Q: What does r2SCAN+U give for ReWCu₂O₆ (R-3, no. 148)?
A: The maximum magnetic moment on an individual atom is 1.21 μ_B, the net magnetization is 0.00 T and the magnetic energy difference ΔE = E_other − E_FM (lowest-energy other order) is -103 meV per magnetic atom.

Task: estimate the r2SCAN+U result for KV4O10 (Pma2).
Answer: maximum magnetic moment on an individual atom 0.61 μ_B, net magnetization 0.00 T and magnetic energy difference ΔE = E_other − E_FM (lowest-energy other order) -12 meV per magnetic atom

Q: What does DFT-r2SCAN give for RuCr₆ (P2₁/m, no. 11)?
A: The maximum magnetic moment on an individual atom is 2.59 μ_B and the magnetic energy difference ΔE = E_other − E_FM (lowest-energy other order) is -298 meV per magnetic atom.

Q: What does DFT-r2SCAN give for LaMnSi (P4/nmm)?
A: The maximum magnetic moment on an individual atom is 3.65 μ_B and the magnetic energy difference ΔE = E_other − E_FM (lowest-energy other order) is -145 meV per magnetic atom.
In experiments on it, the ordered moment is 3.27 μB (for Mn, at 1.4 K, by neutron diffraction, on a polycrystal).

Q: What does r2SCAN+rVV10 give for IrNbAlTe₅ (P6₃mc, no. 186) (remark: the magnetic order is undecided)?
A: The maximum magnetic moment on an individual atom is 0.55 μ_B, the net magnetization is 0.04 T, the unsigned degree of spin polarisation at E_F is 73 % and the magnetic energy difference ΔE = E_other − E_FM (lowest-energy other order) is 0.0 meV per magnetic atom.

Task: estimate the r2SCAN+rVV10 result for CoMn₃P₃ (Pm, no. 6).
Answer: maximum magnetic moment on an individual atom 3.05 μ_B, net magnetization 0.48 T, unsigned degree of spin polarisation at E_F 17 % and magnetic energy difference ΔE = E_other − E_FM (lowest-energy other order) -80 meV per magnetic atom

Q: What does DFT-r2SCAN give for Mn2NiZn (Fm-3m)?
A: The maximum magnetic moment on an individual atom is 3.72 μ_B, the net magnetization is 1.82 T, the unsigned degree of spin polarisation at E_F is 23 % and the magnetic energy difference ΔE = E_other − E_FM (lowest-energy other order) is 54 meV per magnetic atom.

Task: estimate the DFT-PBEsol result for CoNiKSe₂ (I-4m2, no. 119).
Answer: maximum magnetic moment on an individual atom 1.53 μ_B, net magnetization 0.00 T, unsigned degree of spin polarisation at E_F 0.00 % and magnetic energy difference ΔE = E_other − E_FM (lowest-energy other order) -13 meV per magnetic atom

Task: estimate the r2SCAN+U result for DyNiPtO4 (C2) (remark: 4f moments left out).
Answer: maximum magnetic moment on an individual atom 0.66 μ_B and net magnetization 0.00 T

Task: estimate the DFT-r2SCAN result for VCu₂O₅ (P2₁/c, no. 14).
Answer: maximum magnetic moment on an individual atom 0.97 μ_B, net magnetization 0.00 T and magnetic energy difference ΔE = E_other − E_FM (lowest-energy other order) -26 meV per magnetic atom

Task: estimate the r2SCAN+U result for WMnCo₂O₆ (R3, no. 146).
Answer: maximum magnetic moment on an individual atom 4.15 μ_B, net magnetization 0.00 T and magnetic energy difference ΔE = E_other − E_FM (lowest-energy other order) -16 meV per magnetic atom

Q: What does DFT-r2SCAN give for CrMo₃C₃ (P6₃/mmc, no. 194)?
A: The maximum magnetic moment on an individual atom is 1.48 μ_B, the net magnetization is 0.24 T, the unsigned degree of spin polarisation at E_F is 10 % and the magnetic energy difference ΔE = E_other − E_FM (lowest-energy other order) is 7 meV per magnetic atom.

Q: What does DFT-r2SCAN give for GeIrO₃ (P-1, no. 2)?
A: The maximum magnetic moment on an individual atom is 0.21 μ_B, the net magnetization is 0.00 T, the unsigned degree of spin polarisation at E_F is 0.00 % and the magnetic energy difference ΔE = E_other − E_FM (lowest-energy other order) is -5 meV per magnetic atom.

Q: What does DFT-r2SCAN give for Mn₃Ni₂O₈ (P4₃2₁2, no. 96)?
A: The maximum magnetic moment on an individual atom is 2.43 μ_B, the net magnetization is 0.00 T and the magnetic energy difference ΔE = E_other − E_FM (lowest-energy other order) is -58 meV per magnetic atom.

Q: What does DFT-r2SCAN give for FeMnGe (P-3m1, no. 164)?
A: The maximum magnetic moment on an individual atom is 3.74 μ_B, the net magnetization is 0.50 T, the unsigned degree of spin polarisation at E_F is 23 % and the magnetic energy difference ΔE = E_other − E_FM (lowest-energy other order) is -26 meV per magnetic atom.

Task: estimate the r2SCAN+rVV10 result for FeCuAsI (C2/m) (remark: the magnetic order is undecided).
Answer: maximum magnetic moment on an individual atom 2.80 μ_B, net magnetization 0.35 T, unsigned degree of spin polarisation at E_F 22 % and magnetic energy difference ΔE = E_other − E_FM (lowest-energy other order) 0.0 meV per magnetic atom

Task: estimate the DFT-r2SCAN result for Ni₃Mn₂Si₃ (Im-3m, no. 229) (remark: the magnetic order is undecided).
Answer: maximum magnetic moment on an individual atom 3.20 μ_B, net magnetization 0.00 T, unsigned degree of spin polarisation at E_F 0.00 % and magnetic energy difference ΔE = E_other − E_FM (lowest-energy other order) -43 meV per magnetic atom

Q: What does r2SCAN+rVV10 give for Cr₃BS₆ (Pnma, no. 62)?
A: The maximum magnetic moment on an individual atom is 2.60 μ_B, the net magnetization is 0.00 T and the magnetic energy difference ΔE = E_other − E_FM (lowest-energy other order) is -19.8 meV per magnetic atom.

Q: What does DFT-r2SCAN give for Zn₂VHf (Fm-3m, no. 225)?
A: The maximum magnetic moment on an individual atom is 2.20 μ_B, the net magnetization is 0.00 T, the unsigned degree of spin polarisation at E_F is 0.00 % and the magnetic energy difference ΔE = E_other − E_FM (lowest-energy other order) is -56 meV per magnetic atom.

Q: What does DFT-r2SCAN give for AgSc₂ (I4/mmm, no. 139) (remark: the magnetic order is undecided)?
A: The maximum magnetic moment on an individual atom is 0.47 μ_B, the net magnetization is 0.30 T, the unsigned degree of spin polarisation at E_F is 43 % and the magnetic energy difference ΔE = E_other − E_FM (lowest-energy other order) is 0.1 meV per magnetic atom.

Task: estimate the DFT-r2SCAN result for MgSc₃Si (Amm2, no. 38) (remark: the magnetic order is undecided).
Answer: maximum magnetic moment on an individual atom 0.50 μ_B, net magnetization 0.23 T, unsigned degree of spin polarisation at E_F 11 % and magnetic energy difference ΔE = E_other − E_FM (lowest-energy other order) -1 meV per magnetic atom

Q: What does DFT-r2SCAN give for Ta₃TiC (P2/m, no. 10) (remark: the magnetic order is undecided)?
A: The maximum magnetic moment on an individual atom is 0.08 μ_B, the net magnetization is 0.02 T, the unsigned degree of spin polarisation at E_F is 5 % and the magnetic energy difference ΔE = E_other − E_FM (lowest-energy other order) is 0.0 meV per magnetic atom.

Task: estimate the DFT-r2SCAN result for TlCo₂Th (Pmma, no. 51).
Answer: maximum magnetic moment on an individual atom 1.77 μ_B, net magnetization 0.00 T, unsigned degree of spin polarisation at E_F 0.00 % and magnetic energy difference ΔE = E_other − E_FM (lowest-energy other order) -16 meV per magnetic atom

Q: What does DFT-r2SCAN give for Ga₄Co₃ (R-3m, no. 166)?
A: The maximum magnetic moment on an individual atom is 0.70 μ_B, the net magnetization is 0.00 T, the unsigned degree of spin polarisation at E_F is 0.00 % and the magnetic energy difference ΔE = E_other − E_FM (lowest-energy other order) is -6 meV per magnetic atom.

Task: estimate the r2SCAN+U result for VSr₃O₅ (Imma, no. 74) (remark: the magnetic order is undecided).
Answer: maximum magnetic moment on an individual atom 0.73 μ_B, net magnetization 0.08 T and magnetic energy difference ΔE = E_other − E_FM (lowest-energy other order) 0.0 meV per magnetic atom

Q: What does DFT-r2SCAN give for Fe₅Si₂S (P4/nmm, no. 129)?
A: The maximum magnetic moment on an individual atom is 2.93 μ_B, the net magnetization is 0.00 T, the unsigned degree of spin polarisation at E_F is 0.00 % and the magnetic energy difference ΔE = E_other − E_FM (lowest-energy other order) is -28 meV per magnetic atom.

Task: estimate the DFT-r2SCAN result for Rh4O3 (P-4m2) (remark: the magnetic order is undecided).
Answer: maximum magnetic moment on an individual atom 0.06 μ_B, net magnetization 0.02 T, unsigned degree of spin polarisation at E_F 2 % and magnetic energy difference ΔE = E_other − E_FM (lowest-energy other order) 0.0 meV per magnetic atom

Q: What does r2SCAN+U+rVV10 give for Cu₃Si₄O₁₀(OH)₂·H₂O (P1, no. 1) (remark: the magnetic order is undecided)?
A: The maximum magnetic moment on an individual atom is 0.76 μ_B, the net magnetization is 0.05 T and the magnetic energy difference ΔE = E_other − E_FM (lowest-energy other order) is -3 meV per magnetic atom.

Q: What does DFT-r2SCAN give for MnV₂C (P6₃/mmc, no. 194)?
A: The maximum magnetic moment on an individual atom is 3.79 μ_B, the net magnetization is 0.00 T, the unsigned degree of spin polarisation at E_F is 0.00 % and the magnetic energy difference ΔE = E_other − E_FM (lowest-energy other order) is -44.4 meV per magnetic atom.

Task: estimate the DFT-r2SCAN result for Ga₂Ru₃MnZr₆O₂ (Imm2, no. 44).
Answer: maximum magnetic moment on an individual atom 3.47 μ_B, net magnetization 0.00 T, unsigned degree of spin polarisation at E_F 0.00 % and magnetic energy difference ΔE = E_other − E_FM (lowest-energy other order) -31 meV per magnetic atom

Task: estimate the DFT-r2SCAN result for InY₄N₅ (P3m1, no. 156).
Answer: maximum magnetic moment on an individual atom 0.25 μ_B, net magnetization 0.01 T, unsigned degree of spin polarisation at E_F 61 % and magnetic energy difference ΔE = E_other − E_FM (lowest-energy other order) 6 meV per magnetic atom

Q: What does DFT-r2SCAN give for Ta₂EuS₆ (P-31m, no. 162)?
A: The maximum magnetic moment on an individual atom is 6.74 μ_B, the net magnetization is 0.38 T and the magnetic energy difference ΔE = E_other − E_FM (lowest-energy other order) is 4 meV per magnetic atom.